Within SevenNet-0+D3(BJ) (machine-learned potential), magnesium niobate (MgNb2O6) (space group P21212, orthorhombic) (remark: without LO-TO splitting) is found to have a highest optical phonon frequency at Γ of 838 cm^-1. Experimentally, MgNb2O6 (Pbcn) has a highest zone-centre phonon of 906.8 cm⁻¹ (powder, doped, Raman).
Within SevenNet-l3i5 (machine-learned potential), LaBiSc2O6 (lanthanum bismuth scandium oxide) (space group I-42m, tetragonal) (remark: without LO-TO splitting) is found to have a highest optical phonon frequency at Γ of 696 cm^-1.
Within DFT-PBEsol, aluminum nitride (AlN) (biaxial ε∥ = -1.6%, (10-10) plane) (remark: without LO-TO splitting) is found to have a highest optical phonon frequency at Γ of 731 cm^-1. When AlN (F-43m) is measured, the highest zone-centre phonon is 646 cm⁻¹ (film, infrared spectroscopic ellipsometry).
intermetallic TaWCo4 (space group F-43m, cubic) was studied in EAM (force field) (remark: without LO-TO splitting), where its highest optical phonon frequency at Γ equals 429 cm^-1.
Within DFT-r2SCAN, silver metaphosphate (AgPO3) (space group Fd-3m, cubic) (remark: without LO-TO splitting) is found to have a highest optical phonon frequency at Γ of 840 cm^-1.
Within DFT-r2SCAN, Cd2SnS3 (space group P-3m1) (remark: without LO-TO splitting) is found to have a highest optical phonon frequency at Γ of 261 cm^-1.
Within DFT-PBE, rock-salt holmium arsenide (remark: without LO-TO splitting) is found to have a highest optical phonon frequency at Γ of 156 cm^-1.
Ge2ZrSnO6 (space group R3m, rhombohedral) (pressurized to 6 GPa) was studied in DFT-PBEsol (remark: without LO-TO splitting), where its highest optical phonon frequency at Γ equals 827 cm^-1.
Within DFT-PBE, D022 vanadium trialuminide (remark: without LO-TO splitting) is found to have a highest optical phonon frequency at Γ of 378 cm^-1.
Within DFT-PBEsol, PbGeO3 (space group Pm-3m) (remark: without LO-TO splitting) is found to have a highest optical phonon frequency at Γ of 558 cm^-1.
Within SevenNet-0+D3(BJ) (machine-learned potential), LaScAl2O6 (lanthanum scandium aluminum oxide) (space group I-42m, tetragonal) (remark: without LO-TO splitting) is found to have a highest optical phonon frequency at Γ of 763 cm^-1.
Na3PSe4 (space group I-43m) (on the lattice of Na3SbSe4) was studied in DFT-r2SCAN (remark: without LO-TO splitting), where its highest optical phonon frequency at Γ equals 407 cm^-1.
A sheet of TaMoSe4 was studied in DFT-r2SCAN (remark: without LO-TO splitting), where its highest optical phonon frequency at Γ equals 310 cm^-1.
Within DFT-PBE, zinc-blende ZnS (remark: without LO-TO splitting) is found to have a highest optical phonon frequency at Γ of 261 cm^-1. Measurements on it find a highest zone-centre phonon of 277.5 cm⁻¹ (16 K, Raman scattering).
pyrite-type magnesium ditelluride ((111)-plane biaxial strain: +1.5%, cell clamped out of plane) was studied in DFT (LDA) (remark: without LO-TO splitting), where its highest optical phonon frequency at Γ equals 226 cm^-1.
CsCl-type AgLa (space group Pm-3m) was studied in DFT-PBEsol (remark: without LO-TO splitting), where its highest optical phonon frequency at Γ equals 103 cm^-1.
AlBNAs (space group P-6m2, hexagonal) (cell parameters taken from AlBNP) was studied in rVV10 (remark: without LO-TO splitting), where its highest optical phonon frequency at Γ equals 1026 cm^-1.
strontium orthostannate (Sr2SnO4) (space group I4/mmm, tetragonal) (cell parameters taken from Sr2TiO4) was studied in DFT-PBEsol (remark: without LO-TO splitting), where its highest optical phonon frequency at Γ equals 902 cm^-1.
Hf2ZrTiN4 (space group Cm) was studied in PET-MAD-S 1.6 (machine-learned potential) (remark: without LO-TO splitting), where its highest optical phonon frequency at Γ equals 559 cm^-1.
B2 YZn was studied in DFT-PBE (remark: without LO-TO splitting), where its highest optical phonon frequency at Γ equals 142 cm^-1.
Within CHGNet 0.3.0 (machine-learned potential), CuAu-ordered In0.5Ga0.5Sb (remark: without LO-TO splitting) is found to have a highest optical phonon frequency at Γ of 136 cm^-1.
beryllium carbide (Be2C) (space group Fm-3m, cubic) (under uniaxial strain of +3% in the [110] direction, other dimensions fixed) was studied in DFT-PBEsol (remark: without LO-TO splitting), where its highest optical phonon frequency at Γ equals 713 cm^-1.
Within PET-OMAD-S (machine-learned potential), ordered Sn0.5Si1.5GeC (space group Cmm2, orthorhombic) (remark: without LO-TO splitting) is found to have a highest optical phonon frequency at Γ of 736 cm^-1.
ordered Cs0.5Na0.5Cl (space group R-3m, rhombohedral) (biaxial ε∥ = +1.5%, (0001) plane) was studied in DFT-PBE (remark: without LO-TO splitting), where its highest optical phonon frequency at Γ equals 150 cm^-1.
Within PET-OMat-S+D3(BJ) (machine-learned potential), PbSiC2 (space group P63mc) (remark: without LO-TO splitting) is found to have a highest optical phonon frequency at Γ of 891 cm^-1.
ordered In0.5Ga0.5S (space group P4/mmm, tetragonal) was studied in DFT-PBEsol (remark: without LO-TO splitting), where its highest optical phonon frequency at Γ equals 255 cm^-1.
ordered Cd0.5Zn0.5Te (space group P-4m2, tetragonal) was studied in revPBE+D3(BJ) (remark: without LO-TO splitting), where its highest optical phonon frequency at Γ equals 182 cm^-1.
Ba2RuTaO6 (space group Fm-3m) was studied in MACE-MPA-0 (machine-learned potential) (remark: without LO-TO splitting), where its highest optical phonon frequency at Γ equals 721 cm^-1.
TiV2NbO8 (titanium vanadium niobium oxide) (space group C2/m, monoclinic) was studied in DFT-PBE (remark: without LO-TO splitting), where its highest optical phonon frequency at Γ equals 713 cm^-1.
ordered Ba0.5Sr0.5Hf0.5Ti0.5O3 (space group Pmm2, orthorhombic) ((001)-plane biaxial strain: -4.5%, cell clamped out of plane) was studied in DFT (LDA) (remark: without LO-TO splitting), where its highest optical phonon frequency at Γ equals 983 cm^-1.
Within SevenNet-0 (machine-learned potential), Pb2HfSnO6 (lead hafnium tin oxide) (space group Pmm2, orthorhombic) (remark: without LO-TO splitting) is found to have a highest optical phonon frequency at Γ of 691 cm^-1.
ordered GaTe0.75Se0.25 (space group P3m1, trigonal) was studied in PET-OMat-S+D3(BJ) (machine-learned potential) (remark: without LO-TO splitting), where its highest optical phonon frequency at Γ equals 281 cm^-1.